Computed values

With SCAN, we obtain for rock-salt neodymium(III) nitride a length of lattice vector a of 5.147 Å. Experiment gives it a = 5.15 Å (NaCl type).
Calculations on double perovskite Ba2CoWO6 with PBE0 yield a net magnetization of 0.30 Bohr magnetons per atom. Measurements on it find a saturation moment per atom of 0.21 μB (in a saturating field, 1.6 K, pulsed-field magnetization).
Calculations on Th3P4-type La3Se4 with HSE06+D3 yield a ΔH_f of -2.35 eV per atom. When it is measured, the formation enthalpy is -1340 kJ/mol (298 K).
With HLE17, we obtain for CsGdCdSe3 (Cmcm) (on the r2SCAN+rVV10 structure) a calculated min. direct gap of 0.89 eV. In experiments on CsGdCdSe3 (Cmcm), the band gap is 2.6 eV (single crystal, (010) face).
With r²SCAN with independent particles and HSE06's gap, at long wavelengths, we obtain for wurtzite aluminium nitride (based on the r2SCAN crystal structure) a real part of the refractive index of 1.99 and an optical anisotropy Δn of 0.0367. When it is measured, the refractive index is 2.15 (at 413.3 nm).
Calculations on layered perovskite SRO214 (#139) with r²SCAN+D3 yield a compression modulus of 151 GPa.
With LAK, we obtain for rock-salt EuTe (Fm-3m) a length of lattice vector a of 6.674 Å. In experiments on it, a = 6.598 Å.
Calculations on Ba6Al4(B6O13)(B6O14)(BO3)2 (P-1) with HSE06 hybrid DFT yield a calculated min. direct gap of 6.25 eV.